Calculated properties

[GGA-PBEsol] CuSn3O4, 2D slab: density of states N(E) averaged over approximately E_F ± 0.2 eV = 0.098 states/eV per atom
[GGA-PBEsol] LiAu2 (space group P6/mmm) (remark: without LO-TO splitting): maximum zone-center phonon frequency (no LO-TO splitting) = 210 cm-1
[HSE06@PBE] SiO2 (space group I41/amd), (100) in-plane biaxial strain of +1.5%: calculated smallest direct gap = 8.492 eV [measured: unstrained SiO2 (P42/mnm): optical gap 8.75 eV (single crystal, 290 K, optical absorption threshold)]
[GGA-PBEsol] CdNiO2 (space group R-3m): net magnetization = 0.50 μB/atom
[GGA-PBEsol] TiTaAl2 (space group Pmmm): v_t (polycrystal) = 3.109 km s⁻¹, elastic Debye temperature θ_D = 409.4 K
[GGA-PBE] CsNaGeAs2 (space group Ima2): formation energy from the elements = -0.33 eV atom⁻¹
[LDA] BiFeO3 (space group R3c), +2% biaxial strain in the (10-10) plane: V/N = 11.1 Å³/atom [measured: unstrained BiFeO3 (R3c): volume 12.47 Å³/atom (295 K, diffraction)]
[GGA-PBE] PbSi9 (space group I-4) (remark: without LO-TO splitting): maximum zone-center phonon frequency (no LO-TO splitting) = 486 cm-1
[r²SCAN] Ti2TaCo3 (space group Cm), [001] axis strained uniaxially by -2.4%: longest Co–neighbour distance in the first coordination sphere = 2.918 angstrom, strain averaged over the two transverse directions = 1.053 %
[PET-OMat-S (machine-learned potential)] Mo3RuPt2Si3 (space group P3m1): Voigt–Reuss–Hill shear modulus = 32.70 GPa, Young's modulus (Voigt–Reuss–Hill average) = 92.83 GPa, c11 = 251.5 GPa, c12 = 172.7 GPa, c13 = 148.9 GPa, c33 = 280.6 GPa
[GGA-PBEsol] Cd5Ga3 (space group Pmmm): density of states N(E) averaged over approximately E_F ± 0.2 eV = 0.377 states/eV per atom
[GGA-PBEsol] HfMn5O6 (space group P-6) (remark: not the ground state): net magnetization = 1.63 μB/atom